DFT results

- Bi₂HfMgO₆ (space group No. 14): r²SCAN (remark: without LO-TO splitting) top zone-centre optical mode 649 cm⁻¹
- Cs2Al2Si3O10 (space group Fdd2): r²SCAN (remark: without LO-TO splitting) top zone-centre optical mode 1101 cm⁻¹
- Zn2GeO4 (space group P4122): r²SCAN (remark: without LO-TO splitting) top zone-centre optical mode 722 cm⁻¹; vs observed: Zn2GeO4 (R-3): highest zone-centre phonon = 802 cm⁻¹ (micro-Raman)
- Ag₃AsSe₄ (space group No. 215): r2SCAN+rVV10 (remark: has imaginary modes; without LO-TO splitting) top zone-centre optical mode 239 cm⁻¹